Computed values

1. tetragonal Mg-Sn-Bi compound MgSnBi2 in P4/mmm: PBEsol volume 27.2 Å³/atom
2. monoclinic C6HBr2N3O6 in C2: HSE06+D3 volume 14.5 Å³/atom; vs measured: volume = 14.61 Å³/atom (296 K, diffraction)
3. triclinic C4N5S3 in P-1, +2% biaxial strain in the (100) plane: r2SCAN+D3(BJ) volume 13.8 Å³/atom; vs measured: unstrained C4N5S3 (P-1): volume = 13.91 Å³/atom (293 K, diffraction)
4. monoclinic PbSi4C4Sn in Cm: PBEsol volume 13.6 Å³/atom
5. B19 TiPd in Pmma, -0.5% uniaxial strain along [001]: PBEsol volume 15.1 Å³/atom; vs measured: unstrained TiPd (Pm-3m): volume = 16.08 Å³/atom (diffraction)
6. tetragonal Fe-Co compound FeCo3 in I4/mmm: r2SCAN volume 11.1 Å³/atom
7. tetragonal tungstia in P4/nmm: PET-MAD-S 1.6 (machine-learned potential) volume 13.9 Å³/atom; vs measured: volume = 13.83 Å³/atom (diffraction)
8. orthorhombic CsRbAuBr4 (cesium rubidium gold bromide) in Pmmm: PBEsol volume 38.7 Å³/atom
9. ScPd4ZnGa2 in Immm: PBEsol volume 14.8 Å³/atom
10. monoclinic SiTe (silicon monotelluride) in C2, +0.5% uniaxial strain along [100]: r2SCAN+D3(BJ) volume 30.8 Å³/atom
11. rock salt gallium monotelluride, -0.5% uniaxial strain along [110]: LDA volume 24.4 Å³/atom; vs measured: unstrained GaTe (C2/m): volume = 29.94 Å³/atom (diffraction)
12. orthorhombic Os2Au5Si (osmium gold silicide) in Pbam: PBEsol volume 15.7 Å³/atom
13. InGa3Al2N6 in R3, -2% biaxial strain in the (11-20) plane: PBEsol volume 11.3 Å³/atom
14. tetragonal Ta-Mn-Pd compound TaMnPd6 in P4/mmm: PBEsol volume 14.6 Å³/atom
15. Sr3Cu2O5 in Cmmm: SevenNet-l3i5 (machine-learned potential) volume 14.3 Å³/atom
16. monoclinic Nb-Ni compound NbNi3 in P2_1/m: MACE-MPA-0 (machine-learned potential) volume 12.5 Å³/atom; vs measured: NbNi3 (Pmmn): volume = 12.44 Å³/atom (diffraction)